| crystal | space group | expt. | theory | average volume per atom [Å³/atom] |
|---|---|---|---|---|
| Ga4P3N | P-43m, no. 215 | - | r²SCAN | 17.7 |
| BaSnO2 | P21/c, no. 14 | - | PBEsol | 19.4 |
| Si2GeO6 | C2 | - | rigid-ion Morse (force field) | 13.7 |
| zinc-blende GaN | F-43m | GaN (P63mc): volume 11.52 Å³/atom (diffraction) | revPBE | 12.3 |
| zinc-blende InN | - | InN (P63mc): volume 15.39 Å³/atom (diffraction) | vdW-DF-C09 | 15.9 |
| ordered InSe0.75S0.25 | Pm-3m, no. 221 | - | r2SCAN+rVV10 | 24.2 |
| ordered SiTe0.5S1.5 | C2, no. 5 | - | SevenNet-l3i5 (machine-learned potential) | 26.3 |
| Au2BiSn | P-6m2, no. 187 | - | PET-MAD-S 1.6 (machine-learned potential) | 24.2 |
| In2TeS2 | Cc, no. 9 | - | PBEsol | 28.7 |
| GaTaO4 | Cmc21 | - | revPBE | 13.2 |
| BaSr3Zr4O12 | Pm, no. 6 | - | SevenNet-l3i5 (machine-learned potential) | 14.6 |
| Ni2GaBi | Pmn21, no. 31 | - | PBE | 16.3 |
| Ge2MnTe4 | R3m, no. 160 | - | rev-vdW-DF2 | 26.8 |
| PbSi2GeSn2 | P3m1, no. 156 | - | PET-OMat-S (machine-learned potential) | 29.7 |
| In | I-43d | In (I4/mmm): volume 26.02 Å³/atom (diffraction) | PET-OMat-S (machine-learned potential) | 27.8 |
| KRbAl2Ge2O8 | P3, no. 143 | - | PBE | 16.3 |
| ordered W0.5Mo0.5Si2 | P-1, no. 2 | - | PBE | 13.6 |
| K2BiSbF12 | Cmmm, no. 65 | - | SevenNet-0 (machine-learned potential) | 18.3 |
| PdAg3 | Pnnm, no. 58 | - | EAM (force field) | 16.4 |
| ordered CdSe0.75S0.25 | Pm-3m, no. 221 | - | PBE | 23.0 |
| CuInO2 | P3m1, no. 156 | CuInO2 (R-3m): volume 13.60 Å³/atom (diffraction) | PBE | 14.6 |
| Mg6ZnCd3O10 | Pm, no. 6 | - | PBE | 10.8 |
| Sn2Pb3Ge5 | C2, no. 5 | - | PBEsol | 30.4 |
| Al3Au | Pm-3m | - | PBE | 16.6 |
| 1T-HfS2 | P-3m1 | - | optB88-vdW | 22.3 |
| 2H-GaP | - | GaP (F-43m): volume 20.24 Å³/atom (diffraction) | PBE | 20.8 |
| 6H-CdI2 | P-3m1, no. 164 | CdI2 (P3m1): volume 35.48 Å³/atom (diffraction) | PET-OMat-S+D3(BJ) (machine-learned potential) | 35.7 |
| orthorhombic PdGe | - | volume 15.75 Å³/atom (diffraction) | SevenNet-l3i5 (machine-learned potential) | 16.7 |
| CoRuGeSi | P4mm, no. 99 | - | MACE-MPA-0 (machine-learned potential) | 13.2 |
| Nb3C2 | P4/mbm, no. 127 | - | PBEsol | 11.8 |
| GePb3C3Sn | Pmm2 | - | LDA | 19.1 |
| Co2ZrSi2 | I4/mmm, no. 139 | - | revPBE | 13.8 |